We ran GGA-PBEsol on Ti2TaGe3 (P2/c) and found that its mean distance from Ta to its 10 nearest neighbours is 2.802 Å.
When neutral interstitial silicon in open-framework Si (Si24) (supercell size: 36 atoms) is calculated with GGA-PBE, the largest shift of a host atom is 2.621 Å.
When Au substituting for Co (site 3 of 5) in RhCo2 (P-6m2) (12.5% Au) is calculated with WC, the density of states within about 0.4 eV of the Fermi level is 1.149 states/eV per atom, the spin polarisation near the Fermi level is -30.19 %, the net spin moment of the cell is 14.75 μB and the largest spin moment on one atom is 1.943 μB.
We ran rev-vdW-DF2 on SnGeSe2 (Pmc21) and found that its formation energy is -0.35 eV/atom.
We ran HSE06+D3(BJ) on SnSSe (P21/m) and found that its computed smallest direct gap is 1.574 eV.
When ordered Hf0.125Zr0.875O2 (P1) is calculated with SevenNet-l3i5 (machine-learned potential), the volume is 12.2 Å³/atom.
We ran r2SCAN meta-GGA on PtCu2 (P21/m) and found that its lattice constant a is 4.478 Å, its lattice constant b is 2.705 Å, its lattice constant c is 6.425 Å, its density is 13.75 g/cm³, its mean distance to the nearest neighbour is 2.568 Å and its β of the conventional cell is 90.71 °.
We ran GGA-PBE on a (100)-cut slab of PtGe2 (~12 Å thick, outermost Ge replaced by Al) and found that its density of states within about 0.2 eV of the Fermi level is 0.527 states/eV per atom.
When hexagonal WC is calculated with GGA-PBE, the volume is 10.5 Å³/atom. As measured, WC (P-6m2) has a volume of 10.32 Å³/atom (diffraction).
When a neutral tellurium-on-molybdenum antisite in MoVS2Te2 (P3m1) (supercell size: 24 atoms) is calculated with PBE+D3(BJ), the density of states within about 0.4 eV of the Fermi level is 0.493 states/eV per atom, the spin polarisation near the Fermi level is -16.46 %, the net spin moment of the cell is 2.841 μB and the largest spin moment on one atom is 0.644 μB.
When a nanosheet of HfSSe (P2/m) (3 ML) is calculated with DFT-LDA, the electron effective mass is 0.33 m_e.
When the (11-20) surface of ferroelectric LiTaO3 (R3c) (5.2 Å film) is calculated with MACE-MPA-0 (machine-learned potential), the surface energy is 0.95 J/m2.
When PdNiSi2 (P21/m) is calculated with SevenNet-0 (machine-learned potential), the volume is 13.7 Å³/atom.
We ran HSE06@PBE on the (010) surface of GaAl2N3 (Imm2) (4.7 Å film) and found that its electron affinity is 3.52 eV.
When a (010)-oriented ordered Sc0.5Al0.5N surface (Pna21) (t_film = 3.4 Å) is calculated with GGA-PBEsol, the computed smallest direct gap is 2.010 eV.
We ran GGA-PBEsol on a lead dopant on an indium site in InAlPAs (Pmm2) (doped with 25% lead) and found that its lattice constant a is 4.078 Å, its lattice constant b is 4.122 Å, its lattice constant c is 5.846 Å, its mean distance from the doped site to its 4 nearest neighbours is 2.698 Å and its change in volume per atom is 2.413 %.
We ran DFT-LDA on a neutral Si vacancy (site 4 of 4) in SnGe7Si4 (P3m1) (36-atom cell, from the pure elements) (remark: doubtful: it includes the strain energy of another functional's geometry) and found that its formation energy is 2.87 eV.
When TiMoN2 (P-3m1) is calculated with SevenNet-l3i5 (machine-learned potential) (remark: without LO-TO splitting), the highest zone-center phonon is 571 cm-1.
When ordered NiGe0.25Si0.75 (Pmm2) is calculated with PET-OMat-S (machine-learned potential), the bulk modulus is 162 GPa.
When Pt3Pd2 (C2/m) is calculated with GGA-PBEsol, the lattice constant a is 8.687 Å, the lattice constant b is 3.895 Å, the lattice constant c is 6.151 Å, the density is 17.94 g/cm³, the mean distance to the nearest neighbour is 2.740 Å and the β of the conventional cell is 134.8 °.
We ran GGA-PBEsol on a (001)-oriented AuBe surface (P213) (t_film = 7.0 Å) and found that its mean distance to the nearest neighbour is 2.365 Å, its distance between the film's outermost nuclei is 5.282 Å and its shortest distance between two atoms is 2.339 Å.
When Li2ClBr (P4/mmm) is calculated with GGA-PBE, the lattice constant a is 3.781 Å and the lattice constant c is 5.327 Å.
We ran DFT-LDA on the neutral indium vacancy in InGaO3 (R3c) (40-atom supercell, elemental reference states) and found that its formation energy is 9.25 eV.
When TaWS4 (P-3m1) is calculated with r2SCAN meta-GGA (remark: doubtful: it includes the strain energy of another functional's geometry), the formation energy is -1.06 eV/atom.
We ran GGA-PBEsol on the (010) surface of MgZn3O4 (Amm2) (7.8 Å film) and found that its mean distance to the nearest neighbour is 1.884 Å, its distance between the film's outermost nuclei is 6.872 Å and its shortest distance between two atoms is 1.838 Å.
We ran GGA-PBEsol on Al3GaSbAs3 (R3m) and found that its hole mass (harmonic mean over directions) is 0.158 m_e, its shear modulus (Hill average) is 36.78 GPa, its Young's modulus (Hill average) is 93.05 GPa, its highest zone-centre vibration of the computed cell is 368.2 cm⁻¹ and its energy of mixing from Al3GaSb4 and Al3GaAs4 in the P-43m structure is 26.61 meV/atom.
We ran DFT-LDA on Mg2GeSnN4 (Pc) and found that its formation energy is -0.87 eV/atom.
We ran DFT-LDA on Ca4SiI2Br2 (P-42m) and found that its highest zone-centre vibration of the computed cell is 246.1 cm⁻¹.
When a sheet of beta-MgCl2 (P-3m1) (3 layers) is calculated with PBE+D3(BJ), the cleavage energy is 0.21 J/m2.
We ran SevenNet-l3i5 (machine-learned potential) on a (11-20)-oriented AlB2-type ZrB2 surface (P6/mmm) (t_film = 7.8 Å) and found that its surface energy is 2.43 J/m2.
When the (010) surface of HfSiO4 (Cmmm) (9.8 Å film) is calculated with GGA-PBEsol, the surface energy is 1.53 J/m2.
When a (11-20)-oriented GeSiCSn surface (R3m) (t_film = 7.5 Å) is calculated with GGA-PBEsol, the electron affinity is 4.31 eV.